First-principles data

formula & space group & case & method & calculated band gap [eV] & experiment \\
\hline
Ga₂AsBr & R3m, #160 & - & DFT (LDA) & 0.97 & - \\
GaCN₂ & P6₃/mmc, #194 & - & optB88-vdW & 0.00 & - \\
TaN & P-6m2 & on the lattice of WN & DFT-PBE & 0.00 & unstrained TaN (ε, hexagonal B35): band gap = 0 eV (a metal, no gap) \\
rutile GeO₂ & P4₂/mnm, #136 & -1.2% axial strain in the [001] direction & WC & 1.67 & unstrained GeO2 (rutile, P42/mnm): band gap = 4.68 eV (10 K, optical absorption) \\
CoPt2Ni3Si6 & P4mm & +0.5% biaxial strain in the (001) plane & PW91 & 0.00 & - \\
RuCoNi₂Si₈ & P2/m, #10 & -3% biaxial strain parallel to (001) & DFT-PBEsol & 0.00 & - \\
Li6InAuS4 & R-3 & - & HSE06@PBE & 2.00 & - \\
TaAlN & P4/nmm, #129 & - & DFT-PBEsol & 0.00 & - \\
TiVGeSi₃ & C2, #5 & +1.6% [001] uniaxial strain, lateral dimensions fixed & DFT-PBE & 0.00 & - \\
cubic K₃Bi & - & +2% axial strain in the [110] direction & DFT-PBEsol & 0.21 & - \\
ordered Ga₀.₂Al₀.₈Sb & Imm2, #44 & - & HSE06@PBE & 1.52 & Ga0.2Al0.8Sb (alloy, F-43m): band gap = 1.49 eV (300 K, cast ingot, p-type 8.6e17 to 2.8e18 cm-3, optical) \\
PbI₂ & - & 2D sheet, biaxial in-plane strain ε = +2% & PBE0@PBE & 3.87 & - \\
Sn₅C₃Ge₂ & P3m1, #156 & - & WC & 0.00 & - \\
VPt₂Si₃ & Pmc2₁, #26 & +1% biaxial strain parallel to (001) & DFT (LDA) & 0.00 & - \\
α-CsCl & - & - & DFT-PBE & 5.00 & band gap = 8.2 eV \\
ordered Sn₀.₇₅Ge₀.₂₅O₂ & Immm, #71 & [010], [100] shear strain component = +2.25% & DFT-r2SCAN & 1.30 & - \\